First-principles data

Compound	Symmetry	Theory	Remark	Energy of formation [eV/atom]	measured
monoclinic MgSSe2TeZn3	Cm	HSE06	-	-0.9	-
monoclinic AlAsGaSb	Cc	r2SCAN-L	-	-0.4	-
LuPtGe3	I4mm	MS2	doubtful: it includes the strain energy of another functional's geometry	-0.5	-
BaAs2	P21/m	HSE06	doubtful: it includes the strain energy of another functional's geometry	-0.9	-
rhombohedral Hf2Mo2V	R-3m	PET-MAD-S 1.6 (machine-learned potential)	-	0.0	-
orthorhombic Pb3S4Zn	Amm2	LDA	-	-0.5	-
monoclinic Br2HfSe2	C2/m	HSE06+D3(BJ)	-	-1.3	-
monoclinic F6MgV2	C2/m	LDA	not the ground state; doubtful: it includes the strain energy of another functional's geometry	-2.8	-
A15 niobium-three-tin	Pm-3n	HSE06	-	-0.3	NbSn0.3333 (alloy, Pm-3n): formation enthalpy -21.59 kJ/mol (298 K, Knudsen effusion mass spectrometry at high temperature)
orthorhombic Ag2CdSe2SnTe2	Fmm2	r2SCAN	-	-0.3	-
rhombohedral InPd2Sr	R-3m	r2SCAN+SOC	-	-0.7	-
TlTaF6	R-3m	PBEsol	-	-3.0	-
tetragonal AgNRuSr2	P4/mmm	HSE06	-	-0.3	-
orthorhombic GaInO3	Cmc2_1	SCAN+rVV10	-	-1.9	-
monoclinic Ca3PbSe6Sn2	C2/m	SCAN	doubtful: it includes the strain energy of another functional's geometry	-1.4	-
tetragonal Cd5OS4	I-4m2	PBEsol	-	-0.7	-
Ga5P2AsSb2	I-4m2	GAM	-	-0.2	-
tetragonal CuGaPt2	I4/mmm	r2SCAN	-	-0.5	-
tetragonal Cu4Mg2PtRh	I4/mmm	vdW-DF-cx	-	-0.3	-
orthorhombic Ag2Se3Ti	Imm2	TPSS	doubtful: it includes the strain energy of another functional's geometry	-0.5	-
cubic CGaY3	Pm-3m	r2SCAN	-	-0.7	-
A15 GaMo3	-	TM	-	-0.2	formation enthalpy -66.4 kJ/mol (powder, high-temperature direct synthesis calorimetry)
cubic Ba2O6ScTi	Fm-3m	PBEsol	-	-3.1	-
orthorhombic KNaO	Cmce	MS2	doubtful: it includes the strain energy of another functional's geometry	-1.1	-
tetragonal Al2GaTa	I4/mmm	r2SCAN-L	-	-0.3	-
monoclinic PtS6Se2	C2/m	PET-OMat-S+D3(BJ) (machine-learned potential)	-	-0.1	-
orthorhombic B3N5Sc2	Imm2	optB88-vdW	doubtful: it includes the strain energy of another functional's geometry	-1.2	-
In4TeSeS2	Cm	r2SCAN+D3(BJ)	-	-0.6	-
monoclinic Pt3S4Se2	C2/m	r2SCAN+D3(BJ)	-	-0.5	-
ScHfAg4	P4/mmm	HSE06	-	-0.2	-
rhombohedral Al3GeSc2	R-3m	LDA	-	-0.6	-
rhombohedral Hg2Mg2Te5Zn	R3m	BLYP+D3	-	-0.6	-